First-principles data

LaNiO2 (P4/mmm)
functional: r²SCAN+D4
spin contribution to the Ni magnetic moment: 0.96 μB

corundum-type Ta₂Mg₄O₉
functional: r²SCAN
lattice parameter along the a axis: 5.161 angstrom
lattice constant c: 14.049 angstrom
measured: a = 5.163, c = 14.035 Å (single crystal, single-crystal X-ray diffraction)

gallium(III) phosphide
functional: r²SCAN+D4
formation energy per atom: -0.52 eV atom⁻¹
measured: formation enthalpy = -24.8 kcal/mol, or -0.538 eV/atom (sphalerite, 298 K, from cell with red phosphorus, emf)

tetragonal bismuth chloride oxide (P4/nmm)
functional: r²SCANh
remark: the highest of several in any direction
longitudinal optical phonon frequency at the Γ point: 552 cm-1